Simulation summary

Calculations on FePdS<sub>2</sub> (#187) (-2% uniaxial strain along [0001]) with DFT (PBEsol) yield a cell parameter a of 3.075 Å, a theoretical density of 6.443 g/cm^3, an average distance from each atom to its closest neighbor of 2.222 Å and an average transverse strain of 0.658 %.
Calculations on SrCa<sub>3</sub>Pt<sub>2</sub>Pd (#166) (R-3m order with 50% unlike pairs) with PET-OMat-S (machine-learned potential) yield a mean atomic volume of 25.6 Å³/atom.
Calculations on SrPt<sub>2</sub>GaAl (#119) with DFT (PBEsol) yield a lowest zone-center optical phonon frequency (negative if imaginary) of 93.14 1/cm.
With DFT (PBEsol), we obtain for Na<sub>2</sub>CuSnCl<sub>6</sub> (#146) a mean atomic volume of 23.5 Å³/atom.
Calculations on Co<sub>4</sub>Pd<sub>3</sub>Ni<sub>3</sub> (#156) with HISS yield a net magnetic moment μ of 1.06 μB/atom.
With r2SCAN meta-GGA, we obtain for Fr2HfF6 (P-3m1) an E<sub>f</sub> of -3.73 eV/atom.
With HSE06+D3(BJ), we obtain for C<sub>34</sub>H<sub>42</sub>N<sub>6</sub>NiS<sub>4</sub> (#2) (at 1 GPa) a theoretical energy band gap of 1.26 eV.
With r2SCAN meta-GGA, we obtain for Ag<sub>6</sub>GeSO<sub>8</sub> (#141) a mean atomic volume of 13.9 Å³/atom. When Ag6GeSO8 (I41/amd) is measured, the volume is 14.42 Å³/atom (diffraction).
With DFT (PBEsol), we obtain for Rh<sub>2</sub>CoAs (#139) (remark: doubtful: the cell is unstable against strain in DFT) an elastic tensor component C<sub>11</sub> of 209.5 GPa, an elastic tensor component C<sub>12</sub> of 275.8 GPa, an elastic tensor component C<sub>13</sub> of 187.3 GPa, an elastic tensor component C<sub>33</sub> of 321.9 GPa and an elastic tensor component C<sub>44</sub> of 90.83 GPa.
With DFT (PBEsol), we obtain for Nb3Pt2 (P63/mmc) (remark: without LO-TO splitting) a highest-frequency Γ mode without LO–TO splitting of 219 1/cm.
Calculations on W<sub>3</sub>Ta<sub>2</sub>MoAl<sub>2</sub> (#6) with PBEsol+DMFT yield a largest long-lived d-shell local moment in the paramagnetic state of 0.068 μ_B, a largest unscreened (instantaneous) d-shell local moment of 1.739 μ_B and a quasiparticle mass enhancement of 1.016.
With r2SCAN meta-GGA, we obtain for MgZn5S4Se2 (P3m1) (at 1 GPa) an electron effective mass m* of 0.19 m0.
With r2SCAN meta-GGA, we obtain for Fe3Si (Fm-3m) (-4.5% uniaxial strain along [111]) (remark: doubtful) a strain energy of 25.74 meV per atom and an applied uniaxial stress (σ > 0 for tension) of -18.62 GPa.
With DFT (PBEsol), we obtain for Ag<sub>3</sub>AlGa<sub>2</sub>S<sub>6</sub> (#159) (+1.6% uniaxial strain along [11-20]) a mean atomic volume of 18.3 Å³/atom.
Calculations on PdAuGa2 (P4/mmm) with HSE06 hybrid DFT (remark: without LO-TO splitting) yield a highest-frequency Γ mode without LO–TO splitting of 181 1/cm.
With HSE06+D3, we obtain for C16H4Cl4N4 (P-1) (at 2 GPa) a distance from H to its farthest first-shell neighbor of 1.081 Å and a relative change in volume ΔV/V<sub>0</sub> of -12.14 %.